Calculated properties

monoclinic Y$_{2}$H$_{2}$O$_{2}$SeS [Pm] was studied in DFT-r2SCAN, where its lowest optical phonon at the zone centre (negative if imaginary) equals 43.38 cm⁻¹, its mean electronic relative permittivity equals 4.111 and its long-wavelength refractive index (mean over directions) equals 2.028.
monoclinic Ba$_{4}$PtP [P2/m] was studied in DFT-r2SCAN, where its volume equals 49 Å³ per atom.
LuCdPO [R-3m] (on the lattice of LuZnPO) was studied in DFT-r2SCAN (remark: doubtful), where its static permittivity equals 15.
3R graphite (C) (pressurized to 1.5 GPa) was studied in optPBE-vdW, where its volume equals 9 Å³ per atom. When C (R-3m) at ambient pressure is measured, the volume is 8.74 Å³/atom (diffraction).
Within r²SCAN+SOC, orthorhombic VMoIrRh [Pmmm] is found to have a calculated band gap of 0.0 eV.
Within DFT-PBEsol, monoclinic CuWSe$_{4}$ [P2/c] (remark: doubtful) is found to have a β of the conventional cell of 92.58 °.
Within DD-RSH-CAM, rhombohedral LuCoH$_{6}$ [R$\bar{3}$m] (+0.75% (0001) biaxial strain) is found to have a calculated band gap of 3.1 eV.
Within OFR2, monoclinic InB$_{3}$As$_{4}$ [Cm] is found to have a volume of 17 Å³ per atom.
rhombohedral Al$_{4}$PAs$_{3}$ [R3m] was studied in PET-OMAD-S (machine-learned potential), where its energy of formation equals -0.5 eV per atom.
rhombohedral FeCr$_{2}$SnO$_{6}$ [R3] was studied in PBEsol+DMFT, where its calculated band gap equals 2.1 eV.
monoclinic Ga$_{2}$Al$_{2}$As$_{3}$Sb [C2] (-1% (001) biaxial strain) was studied in DFT-r2SCAN, where its lowest optical phonon at the zone centre (negative if imaginary) equals 80.54 cm⁻¹.
Within DD-r²SCANH+SOC, orthorhombic PbO [Pnma] (pressurized to 2 GPa) is found to have a calculated band gap of 2.6 eV. In experiments on PbO (α-PbO litharge, tetragonal, P4/nmm) at ambient pressure, the band gap is 1.92 eV.
Within DFT-PBEsol, SrPdCl6 [R-3] is found to have a mean electron mass of 2.10 electron masses.
rhombohedral Na$_{2}$SrSnBr$_{6}$ [R3] was studied in rev-vdW-DF2, where its calculated band gap equals 3.4 eV.
Within DFT-HSE06, Cu3Au-type MnNi$_{3}$ (ε = +2% along [110], all other strain components zero) is found to have a density of states within about 0.2 eV of the Fermi level of 0.328 states/eV per atom, a spin polarisation near the Fermi level of -26.31 %, a largest spin moment on one atom of 3.971 μB, an energy relative to the unstrained cell of 4.051 meV/atom and a uniaxial stress, positive in tension of 5.303 GPa. In experiments on unstrained MnNi3 (Pm-3m), the ordered moment is 3.18 μB (powder, for Mn, ordered, W = 0.905, neutron diffraction).
monoclinic MgAu$_{2}$F$_{8}$ [C2/m] (-4.5% (001) biaxial strain) was studied in rVV10, where its lowest optical phonon at the zone centre (negative if imaginary) equals -52.83 cm⁻¹.